formula  symmetry  system  functional  remark  result  experiment
hexagonal Mo1 S2 Ta1 Te2  P-6m2, hexagonal  -  DFT (LDA)  -  D(E) averaged from about 0.2 eV below to about 0.2 eV above E_F 0.569 states/eV per atom  -
orthorhombic B3 Ga1 N3 P1  Pmm2, orthorhombic  -  HSE06@PBE  -  calculated E_g 2.61 eV  -
rhombohedral Cu1 O6 Sn2 Zn1  R3, rhombohedral  -  PBE+D3  -  electronic DOS g(E_F) 0.464 states/eV per atom; spin polarization near E_F -99.46 %; largest single-site spin moment (m_max) 0.647 μ_B  -
rhombohedral ordered Hg0.2Cd0.8S0.6Se0.4  R3m, rhombohedral  -  Stillinger-Weber (force field)  -  softest optical mode frequency at q = 0 (negative if unstable) 39.04 cm-1  -
orthorhombic ordered Hf0.25Zr0.75O2  C222, orthorhombic  -  DFT-PBE  doubtful  reciprocal of the direction-averaged inverse hole effective mass 2.029 m₀  -
Pt1 S2 Se2 Zr1  -  sheet, uniaxial strain ε_xx = +4.5%, x ∥ shortest lattice vector  PET-OMAD-S (machine-learned potential)  -  ΔE vs. the undeformed cell 15.22 meV atom⁻¹; in-plane uniaxial stress (+ tensile, − compressive) 3.060 N/m  -
monoclinic ordered In0.625Ga0.375Se0.625S0.375  Pm, monoclinic  -  SevenNet-0+D3(BJ) (machine-learned potential)  -  atomic volume 26.7 Å^3/atom  -
beta-Mo2N  -  biaxially strained by -1% in the (110) plane  DFT-PBE  -  atomic volume 11.9 Å^3/atom  unstrained Mo2N (I41/amd): volume = 11.76 Å³/atom (diffraction)
monoclinic ordered Si0.25Ge0.75O2  C2, monoclinic  -  SevenNet-l3i5 (machine-learned potential)  -  formation enthalpy -1.90 eV per atom  -
trigonal Cd1 Mg1 Se3 Zn1  P3m1, trigonal  -  DFT-PBEsol  -  calculated E_g 1.04 eV  -
SnO  Cmc21  -  MACE-MPA-0 (machine-learned potential)  doubtful: it includes the strain energy of another functional's geometry  formation enthalpy -1.29 eV per atom  SnO (P4/nmm): formation enthalpy = -286 kJ/mol (298 K)
rhombohedral Bi2 O6 Ti1 Zn1  R3, rhombohedral  -  DFT-PBE  -  calculated minimum vertical band gap 2.899 eV  -
tetragonal Nb1 O4 Sc1  P-4m2, tetragonal  at 8 GPa  hybrid DFT (HSE06)  -  calculated minimum vertical band gap 3.466 eV  Nb1 O4 Sc1 (monoclinic wolframite-type, P2/c) at ambient pressure: band gap = 4.8 eV (powder, UV-vis diffuse reflectance)
monoclinic Al1 La1 Nb2 O8  Cm, monoclinic  -  rSCAN  doubtful  reciprocal of the direction-averaged inverse hole effective mass 2.229 m₀  -
InGaSe2  -  sheet  PET-OMat-S (machine-learned potential)  without LO-TO splitting  highest optical phonon frequency at Γ 253 cm-1  -
tetragonal Ce1 Co2 Ga2  I4/mmm, tetragonal  -  DFT-PBEsol  doubtful  D(E) averaged from about 0.2 eV below to about 0.2 eV above E_F 1.224 states/eV per atom  -